At the r²SCAN level, In4N3As (P3m1) (ε_[0001] = -2.4%, uniaxial) shows a lattice constant a of 3.715 Å, a lattice constant c of 12.09 Å, a density of 6.620 g/cm³, a mean distance to the nearest neighbour of 2.210 Å and a mean transverse strain of 0.698 %.
At the r²SCAN level, RuIrNiAl3 (P4mm) shows a lattice constant a of 2.981 Å, a lattice constant c of 8.664 Å, a density of 9.336 g/cm³ and a mean distance to the nearest neighbour of 2.533 Å.
According to HSE06, ordered Si0.5Ge0.5 (P-3m1) (-1.5% (0001) biaxial strain) has a lattice constant a of 3.848 Å, a lattice constant c of 6.484 Å, a density of 4.022 g/cm³, a mean distance to the nearest neighbour of 2.374 Å, a shortest distance from Ge to its first shell of neighbours of 2.396 Å and a longest distance from Ge to its first shell of neighbours of 2.407 Å.
At the r²SCAN level, In4Ga3As7 (R3m) shows a lattice constant a of 4.187 Å, a lattice constant c of 72.02 Å, a density of 5.435 g/cm³ and a mean distance to the nearest neighbour of 2.528 Å.
Experiment gives Mn2CoGa (F-43m) a = 5.877 Å (polycrystal, powder XRD). At the r²SCAN level, Mn2CoGa (F-43m) shows a lattice constant a of 5.893 Å, a density of 7.740 g/cm³, a mean distance to the nearest neighbour of 2.552 Å, a shortest distance from Mn to its first shell of neighbours of 2.552 Å and a longest distance from Mn to its first shell of neighbours of 2.552 Å.
According to r²SCAN, Ca2BiSbO6 (R-3) (at 2 GPa) has a lattice constant a of 5.853 Å, a lattice constant c of 14.02 Å, a density of 6.070 g/cm³, a mean distance to the nearest neighbour of 2.087 Å and a mean distance from the Ca site to its 6 nearest neighbours of 2.424 Å.
According to PBEsol, AuAg3 (Pmm2) has a lattice constant a of 2.844 Å, a lattice constant b of 4.723 Å, a lattice constant c of 4.987 Å, a density of 12.91 g/cm³ and a mean distance to the nearest neighbour of 2.844 Å.
Measurements on Cu2SnTe3 (Imm2) find a = 4.274, b = 12.833 Å (powder XRD, on the paper's own axes). Measurements on unstrained Cu2SnTe3 (cubic, F-43m) find a density of 6.23 g/cm³. At the r²SCAN level, Cu2SnTe3 (Imm2) (+2% (010) biaxial strain) shows a lattice constant a of 4.450 Å, a lattice constant b of 12.81 Å, a lattice constant c of 6.203 Å, a density of 5.904 g/cm³, a mean distance to the nearest neighbour of 2.629 Å and a shortest distance from Cu to its first shell of neighbours of 2.593 Å.
According to r²SCAN, Cu2CdGeS2Se2 (Fmm2) has a lattice constant a of 7.947 Å, a lattice constant b of 7.973 Å, a lattice constant c of 10.79 Å, a density of 5.189 g/cm³, a mean distance to the nearest neighbour of 2.342 Å and a mean distance from S to its 4 nearest neighbours of 2.356 Å.
Experiment gives LaSF (tetragonal PbFCl type, P4/nmm) a density of 5.54 g/cm³ (298 K, directly measured, not X-ray). According to r²SCAN, LaSF (R-3m) has a lattice constant a of 4.284 Å, a lattice constant c of 26.45 Å, a density of 4.502 g/cm³ and a mean distance to the nearest neighbour of 2.689 Å.
According to r²SCAN, SrCaLa2Rh (P4/mmm) has a lattice constant a of 5.615 Å, a lattice constant c of 6.018 Å, a density of 4.449 g/cm³ and a mean distance to the nearest neighbour of 3.080 Å.
According to HSE06, MgCd2SeTe2 (P3m1) has a lattice constant a of 7.803 Å, a lattice constant b of 4.506 Å, a lattice constant c of 11.05 Å, a density of 4.988 g/cm³, a mean distance to the nearest neighbour of 2.738 Å and a mean distance from Se to its 4 nearest neighbours of 2.678 Å.
At the PBEsol level, Ru2NiGa3 (P4/mmm) shows a lattice constant a of 2.990 Å, a lattice constant c of 8.663 Å, a density of 10.07 g/cm³, a mean distance to the nearest neighbour of 2.550 Å and a mean distance from Ga to its 14 nearest neighbours of 2.730 Å.
At the HSE06+D3 level, InSiS3 (P-31m) (-0.5% (0001) biaxial strain) shows a lattice constant a of 6.157 Å, a lattice constant c of 6.716 Å, a density of 3.601 g/cm³, a mean distance to the nearest neighbour of 2.231 Å, a shortest distance from In to its first shell of neighbours of 2.653 Å and a longest distance from In to its first shell of neighbours of 2.653 Å.
In experiments on CdO (rock-salt, Fm-3m), the density is 8.15 g/cm³. According to r²SCAN, CdO (F-43m) has a lattice constant a of 5.094 Å, a density of 6.452 g/cm³, a mean distance to the nearest neighbour of 2.206 Å, a shortest distance from Cd to its first shell of neighbours of 2.206 Å and a longest distance from Cd to its first shell of neighbours of 2.206 Å.
According to r²SCAN, ZnBeSe2 (I-42d) has a lattice constant a of 5.434 Å, a lattice constant c of 10.71 Å, a density of 4.880 g/cm³, a mean distance to the nearest neighbour of 2.296 Å, a shortest distance from Zn to its first shell of neighbours of 2.444 Å and a longest distance from Zn to its first shell of neighbours of 2.444 Å.
At the r²SCAN level, BaCaAuAg (Amm2) shows a lattice constant a of 4.697 Å, a lattice constant b of 4.358 Å, a lattice constant c of 11.92 Å, a density of 6.565 g/cm³ and a mean distance to the nearest neighbour of 3.069 Å.
According to HSE06+D3, ZrSe2I2 (C2/m) has a lattice constant a of 7.293 Å, a lattice constant b of 12.76 Å, a lattice constant c of 7.672 Å, a density of 4.994 g/cm³, a mean distance to the nearest neighbour of 2.648 Å and a β of the conventional cell of 110.4 °.
As measured, NbSe2 (R3m) has a = 3.45, c = 18.88 Å (3R, phase reported at Nb excess x about 0.11). As measured, NbSe2 (P63/mmc) has a density of 6.3 g/cm³. According to r²SCAN+D3(BJ), 3R-NbSe2 (R3m) has a lattice constant a of 3.459 Å, a lattice constant c of 19.15 Å, a density of 6.298 g/cm³, a mean distance to the nearest neighbour of 2.597 Å, a shortest distance from Se to its first shell of neighbours of 2.595 Å and a longest distance from Se to its first shell of neighbours of 2.600 Å.
At the r²SCAN level, MgZn5S2Se4 (Cm) (ε_[001] = -1.5%, uniaxial) shows a lattice constant a of 20.69 Å, a lattice constant b of 3.987 Å, a lattice constant c of 6.418 Å, a density of 4.588 g/cm³, a mean distance to the nearest neighbour of 2.395 Å and a shortest distance from Se to its first shell of neighbours of 2.434 Å.
In the lab, MoO3 (P21/m) shows a = 3.954, b = 3.687, c = 7.095 Å (on the paper's own axes). In the lab, unstrained MoO3 (Pnma) shows a density of 4.69 g/cm³ (298 K). At the r²SCAN+rVV10 level, MoO3-II (P21/m) (+4.5% biaxial strain in the (001) plane) shows a lattice constant a of 4.081 Å, a lattice constant b of 3.842 Å, a lattice constant c of 6.724 Å, a density of 4.694 g/cm³, a mean distance to the nearest neighbour of 1.767 Å and a shortest distance from O to its first shell of neighbours of 1.673 Å.
At the r²SCAN+D3(BJ) level, WSTe (Pm) shows a lattice constant a of 5.721 Å, a lattice constant b of 3.341 Å, a lattice constant c of 7.119 Å, a density of 8.501 g/cm³, a mean distance to the nearest neighbour of 2.501 Å and a mean distance from S to its 3 nearest neighbours of 2.402 Å.
According to HSE06, InAl3P3Sb (Pmm2) (+1.5% (001) biaxial strain) has a lattice constant a of 4.125 Å, a lattice constant b of 4.126 Å, a lattice constant c of 11.32 Å, a density of 3.537 g/cm³, a mean distance to the nearest neighbour of 2.462 Å and a shortest distance from Sb to its first shell of neighbours of 2.617 Å.
At the PBEsol level, BaAuAgSn2 (F222) shows a lattice constant a of 6.793 Å, a lattice constant b of 6.761 Å, a lattice constant c of 11.28 Å, a density of 8.712 g/cm³, a mean distance to the nearest neighbour of 2.946 Å and a mean distance from Sn to its 5 nearest neighbours of 2.788 Å.
At the r²SCAN level, Ca3Sn2PbTe6 (C2/m) shows a lattice constant a of 14.35 Å, a lattice constant b of 6.407 Å, a lattice constant c of 9.076 Å, a density of 5.584 g/cm³, a mean distance to the nearest neighbour of 3.188 Å and a β of the conventional cell of 108.4 °.
According to HSE06, K3BrI2 (P-3m1) has a lattice constant a of 4.935 Å, a lattice constant c of 12.13 Å, a density of 2.929 g/cm³ and a mean distance to the nearest neighbour of 3.469 Å.
At the r²SCAN level, Ga2NSb (Pmc2_1) shows a lattice constant a of 3.694 Å, a lattice constant b of 6.617 Å, a lattice constant c of 6.127 Å, a density of 6.103 g/cm³, a mean distance to the nearest neighbour of 2.162 Å and a shortest distance from N to its first shell of neighbours of 1.980 Å.
At the r²SCAN level, Sr2AlO4 (I4/mmm) shows a lattice constant a of 3.782 Å, a lattice constant c of 12.54 Å, a density of 4.929 g/cm³ and a mean distance to the nearest neighbour of 2.087 Å.
At the r²SCAN level, Mg2PtAl (P6_3/mmc) shows a lattice constant a of 4.353 Å, a lattice constant c of 8.631 Å, a density of 6.347 g/cm³ and a mean distance to the nearest neighbour of 2.686 Å.
According to r²SCAN, ordered In0.75Al0.25Sb (Pm) has a lattice constant a of 7.496 Å, a lattice constant b of 4.554 Å, a lattice constant c of 7.882 Å, a density of 5.298 g/cm³, a mean distance to the nearest neighbour of 2.755 Å and a β of the conventional cell of 90.02 °.
At the r²SCAN level, AgPbBr3 (Pm) (+2.4% (001) biaxial strain) shows a lattice constant a of 6.166 Å, a lattice constant b of 4.555 Å, a lattice constant c of 7.597 Å, a density of 4.896 g/cm³, a mean distance to the nearest neighbour of 2.794 Å and a shortest distance from Br to its first shell of neighbours of 2.661 Å.
According to r²SCAN+rVV10, ZrPt2S2Te4 (P3m1) has a lattice constant a of 3.843 Å, a lattice constant c of 17.04 Å, a density of 8.047 g/cm³, a mean distance to the nearest neighbour of 2.668 Å, a shortest distance from Te to its first shell of neighbours of 2.647 Å and a longest distance from Te to its first shell of neighbours of 2.882 Å.